DFT-PBEsol run on ordered Cd₀.₅Zn₀.₅SnO₃ [R3], Ge atom occupying a Sn lattice site (site 1 of 2), 1 out of 8 finished: lattice parameter along the a axis = 5.364 Å, c-axis lattice parameter = 14.40 Å, mean dopant–neighbour distance over the 6 closest atoms = 1.936 Å, volume change per atom = -1.474 %
PET-OMat-S (machine-learned potential) run on Au3 Ti1 (100) [I4/mmm], film thickness 4.3 Å finished: surface energy γ = 1.01 J m⁻²
HSEsol run on BP [P63/mmc], sheet, 1 layer finished: valence band maximum below the vacuum level = 5.44 eV
RPBE run on Mn4Al11 [P-1] finished: highest spin moment of any atom = 0.755 μ_B
PBE+D3(BJ) run on Au3AgIn [P3m1] finished: D(E) averaged from about 0.2 eV below to about 0.2 eV above EF = 0.332 states/eV per atom
DFT (LDA) run on ZrN [P63/mmc] finished: atomic volume = 11.5 Å3/atom; vs measured: ZrN (Fm-3m): volume = 11.99 Å³/atom (diffraction)
r2SCAN+rVV10 run on Co3 Si2 [P6̄m2] finished: D(E) averaged from about 0.2 eV below to about 0.2 eV above EF = 0.627 states/eV per atom, spin polarisation near the Fermi level = -26.18 %, highest spin moment of any atom = 1.059 μ_B
PET-OMat-S (machine-learned potential) run on Li5TlIn [R3m], (11-20) surface, 11.4 Å film finished: surface energy γ = 0.60 J m⁻²
PET-OMat-S (machine-learned potential) run on MgZnO2 [R-3m], Sb substituting for Mg, under -1.6% of biaxial strain in the (0001) plane ({111} on the underlying cubic axes), 1 in 7 finished: substitution energy = 7.47 eV
DFT-PBEsol run on Si4 Ta1 Ti1 (001) [P2/c], film thickness 8.3 Å finished: D(E) averaged from about 0.2 eV below to about 0.2 eV above EF = 0.534 states/eV per atom
DFT-PBE run on TaWN2 [P3m1], neutral N vacancy (next to 3 Ta and 1 W), under +0.8% of biaxial strain in the (0001) plane, 32-atom cell, from the pure elements finished: E_f = 1.32 eV
DFT (LDA) run on ordered PbS₀.₅Se₀.₅ (110) [P4/mmm], film thickness 12.0 Å (remark: doubtful: it includes the strain energy of another functional's geometry) finished: surface energy γ = 0.29 J m⁻²
DFT (LDA) run on In2 Ir1 (010) [Fddd], film thickness 10.0 Å finished: work function = 4.58 eV
MEAM (force field) run on Al4 Ni3 [C2/m] (remark: doubtful: it relaxed to a cell whose proportions differ from the given one's by over 8%) finished: atomic volume = 14.0 Å3/atom
DFT-PBE run on CaZn2Sb2 [P-3m1] finished: lattice parameter along the a axis = 4.495 Å, c-axis lattice parameter = 7.477 Å, crystallographic density Dx = 5.260 g/cc, average nearest-neighbor distance ⟨dNN⟩ = 2.822 Å, minimum interatomic distance = 2.721 Å; vs measured: a = 4.434, c = 7.449 Å (trigonal CaAl2Si2 type, 173 K, single crystal x-ray diffraction)
DFT-PBE run on ordered In₀.₅Al₀.₅N [P3m1] finished: atomic volume = 13.3 Å3/atom